When YSc₂Ga₂N₅ (No. 166) is calculated with r²SCAN+D3(BJ), the cell volume per atom is 11.1 A^3/atom.

When MnCoIrSn (No. 47) is calculated with optB88-vdW, the computed energy gap is 0.00 eV.

When bismuth orthoniobate (BiNbO₄) (No. 15) is calculated with HSE06, the computed lowest direct band-gap energy E_dir is 3.868 eV. In the lab, BiNbO4 (P-1) shows an optical gap of 3.36 eV (at an unstated temperature, by diffuse reflectance, on a polycrystal).

We ran r2SCAN on FrAuSe (No. 63) and found that its crystal density is 6.574 g/cm3, its mean nearest-neighbor separation is 2.878 Å, its lattice constant a is 5.489 Å, its unit-cell parameter b is 15.84 Å, its cell parameter along the c axis is 5.798 Å and its mean distance d_avg of the 2 nearest atoms from the Se site is 2.458 Å.

We ran PBEsol on Pt₂Ge (No. 139) and found that its incompressibility is 204 GPa.

We ran LAK on HfVW (P3m1) and found that its cell volume per atom is 17.5 A^3/atom.

We ran mBEEF on MoSi2-type Au₂Al (No. 139) and found that its cell volume per atom is 15.9 A^3/atom.

We ran LDA on CsNaZn₂P₂ (No. 99) and found that its incompressibility is 31 GPa.

We ran r2SCAN on cristobalite-type germanium(IV) oxide (No. 92) (biaxially strained by -1.5% in the (100) plane, cell otherwise fixed) (remark: without LO-TO splitting) and found that its ω_max(Γ) is 946 cm^-1. As measured, unstrained GeO2 (rutile, P42/mnm) has a highest zone-centre phonon of 870 cm⁻¹ (single crystal, nonpolarized backscattering Raman).

When Ir2InGa (P4/mmm) is calculated with vdW-DF-cx, the density of states within about 0.2 eV of the Fermi energy is 0.324 states/eV per atom and the mean magnitude of the group velocity on the Fermi surface is 7.660 10⁵ m/s.

When Ti2N2O (I4/mmm) is calculated with HSE06, the computed lowest direct band-gap energy E_dir is 2.127 eV.

We ran PBEsol on CaTiIrIn (F-43m) and found that its crystal density is 9.208 g/cm3, its mean nearest-neighbor separation is 2.849 Å, its lattice constant a is 6.580 Å and its mean distance d_avg of the 8 nearest atoms from the Ca site is 2.849 Å.